{"compound": "PdCuSn", "space_group": "F-43m", "method": "r2SCAN", "density ρ [g cm⁻³]": 8.61, "energy relative to the most stable decomposition products [meV atom⁻¹]": 189, "cohesive energy [eV atom⁻¹]": 3.90, "DOS at the Fermi level [per eV per atom]": 0.41}
{"compound": "Li2CdSiS4", "space_group": "I-42m", "method": "HSEsol", "ΔEf [eV atom⁻¹]": -1.1}
{"compound": "InAl2Cl5F2", "space_group": "C2/m", "method": "r2SCAN+rVV10", "bulk elastic modulus [GPa]": 28}
{"compound": "Zr2Mn2BeSn", "space_group": "Cmcm", "method": "r2SCAN", "magnetization M [μB per atom]": 0.0}
{"compound": "MnSe", "space_group": "P63/mmc", "method": "PBE", "mean atomic volume [Å³ per atom]": 19, "expt.": "MnSe (P63mc): volume = 24.70 Å³/atom (diffraction)"}
{"compound": "Tl2CuCoFeS4", "space_group": "P4222", "method": "HSE06+D3", "calculated E_gap [eV]": 1.6}
{"compound": "Li2BeGeO4", "space_group": "Pc", "method": "the RPA on the volume (on PBEsol's orbitals)", "equilibrium volume V0 within the random phase approximation (RPA) [Å³ per atom]": 9.35}
{"compound": "Ge2Sb2Te5", "space_group": "P3m1", "method": "r2SCAN+rVV10", "density ρ [g cm⁻³]": 6.31, "energy relative to the most stable decomposition products [meV atom⁻¹]": 9, "cohesive energy [eV atom⁻¹]": 3.00, "DOS at the Fermi level [per eV per atom]": 0.00, "expt.": "Ge2Sb2Te5 (phase not stated): density = 6.15 g/cm³ (approximate)"}
{"compound": "tetragonal TlF", "space_group": "P4/nmm", "method": "HSE06", "ΔEf [eV atom⁻¹]": -1.7, "expt.": "TlF (Pbcm): formation enthalpy = -312.5 kJ/mol (298 K)"}
{"compound": "Ni3TlSnS2", "space_group": "R-3m", "method": "r2SCAN", "density ρ [g cm⁻³]": 7.91, "energy relative to the most stable decomposition products [meV atom⁻¹]": 40, "cohesive energy [eV atom⁻¹]": 3.95, "DOS at the Fermi level [per eV per atom]": 0.42}
{"compound": "NbV3O6", "space_group": "R3", "system": "transition: Curie", "method": "r2SCAN+U fit to orders, Monte Carlo", "TC (energy-mapping method) [K]": 386}
{"compound": "CaRe2Ge2", "space_group": "I4/mmm", "method": "r2SCAN", "density ρ [g cm⁻³]": 10.19, "energy relative to the most stable decomposition products [meV atom⁻¹]": 221, "cohesive energy [eV atom⁻¹]": 5.10, "DOS at the Fermi level [per eV per atom]": 0.65}
{"compound": "Rb4Pt3Sb2", "space_group": "P-3m1", "method": "r2SCAN+rVV10", "ΔEf [eV atom⁻¹]": -0.4}
{"compound": "Ag3BiS3", "space_group": "R3c", "method": "r2SCAN+D4", "mean atomic volume [Å³ per atom]": 22}
{"compound": "Cd2AsBr2", "space_group": "P21/c", "method": "HSE06", "calculated lowest direct bandgap [eV]": 2.07}
{"compound": "Zr2CuSb3", "space_group": "P-4m2", "system": "compare: mixture", "method": "LDA", "LDA equilibrium volume [Å³ per atom]": 20.90, "E_form calculated within the LDA [eV atom⁻¹]": -0.522, "expt.": "volume = 22.51 Å³/atom (diffraction)"}